{"compound": "MnP-type MoAs", "space_group": "Pnma", "system": "+2% biaxial strain in the (001) plane, other dimensions held", "method": "hybrid DFT (HSE06)", "calculated VBM–CBM gap [eV]": 0.00}
{"compound": "CO2-III", "space_group": "Cmce", "system": "-1.2% uniaxial strain along [100]", "method": "PET-OMAD-S+D3(BJ) (machine-learned potential)", "average volume per atom [Å³/atom]": 14.8, "observed": "unstrained CO2 (Pa-3): volume 14.82 Å³/atom (150 K, diffraction)"}
{"compound": "krypton", "space_group": "Fm3̄m", "system": "+2% equibiaxial strain in (111)", "method": "SCAN", "electron effective mass m* [m_0]": 0.53, "observed": "unstrained Kr (solid, Fm-3m): electron mass 0.5 m_e (from Wannier series of methyl iodide impurity, impurity absorption spectra)"}
{"compound": "Au₂Cs₃I", "space_group": "P4/mmm", "method": "vdW-DF2", "elastic tensor component C13 [GPa]": 7.26, "elastic tensor component C33 [GPa]": 22.27, "elastic tensor component C44 [GPa]": 6.32, "ν_VRH": 0.266, "longitudinal sound speed in the polycrystalline material [km/s]": 1.995, "polycrystalline shear wave velocity [km/s]": 1.127}
{"compound": "B₆Hf₂Nb", "space_group": "P6/mmm", "method": "DFT (PBEsol)", "bulk modulus [GPa]": 277}
{"compound": "MgRh2CoC", "space_group": "P4/mmm", "method": "SevenNet-l3i5 (machine-learned potential)", "elastic tensor component C44 [GPa]": 46.97, "ν_VRH": 0.374, "longitudinal sound speed in the polycrystalline material [km/s]": 6.026, "polycrystalline shear wave velocity [km/s]": 2.703, "ΘD (elastic) [K]": 389.4}
{"compound": "γ-Ba₄O₉Ta₂", "space_group": "P6₃/m", "method": "DFT (PBEsol)", "remark": "without LO-TO splitting", "highest Γ-point phonon frequency [1/cm]": 789}
{"compound": "Cd₃Hf₄MgN₈", "space_group": "C2", "method": "hybrid DFT (HSE06)", "mean bond length between the Cd site and its 4 nearest neighbours [Å]": 2.278}
{"compound": "Al₉NiRu₂Ti₄", "space_group": "P4mm", "method": "DFT (r2SCAN)", "cell parameter a [Å]": 3.902, "lattice constant c [Å]": 15.50, "ρ_calc [g cm⁻³]": 4.892, "mean nearest-neighbor separation [Å]": 2.676}
{"compound": "Al2Se3S2", "space_group": "Cm", "method": "DFT (PBEsol)", "hole effective mass (harmonic mean over directions) [m_0]": 2.735, "VRH shear modulus G [GPa]": 24.80, "Hill Young's modulus EH [GPa]": 56.98, "ν_VRH": 0.149, "longitudinal sound speed in the polycrystalline material [km/s]": 3.988}
{"compound": "Mg₄SSe₃", "space_group": "Amm2", "system": "+1.2% equibiaxial strain in (001)", "method": "DFT (PBEsol)", "average volume per atom [Å³/atom]": 25.3}
{"compound": "CdI2-type silicon disulfide", "method": "AFQMC", "cohesive energy [eV atom⁻¹]": 4.264, "observed": "SiS2 (Ibam): cohesive energy 4.21 eV per atom (heats of formation)"}
{"compound": "AgLu₂O₆Sc", "space_group": "P1̄", "method": "DFT (PBEsol)", "remark": "doubtful", "hole effective mass (harmonic mean over directions) [m_0]": 2.243}
{"compound": "HfN₃NbZr", "space_group": "P3m1", "method": "PET-OMat-S (machine-learned potential)", "bulk modulus [GPa]": 255}
{"compound": "AgBi", "space_group": "Cmcm", "system": "at the lattice parameters of AgSn", "method": "DFT (PBEsol)", "average DOS within approximately ±0.2 eV of the Fermi level [states/eV per atom]": 0.371, "Fermi-surface average of vF [10⁵ m/s]": 10.61}
{"compound": "cubic perovskite rubidium calcium hydride", "system": "+1.6% equibiaxial strain in (001)", "method": "DFT (r2SCAN)", "strain energy per atom [meV atom⁻¹]": 1.506, "avg. in-plane stress (+ = tension) [GPa]": 0.928}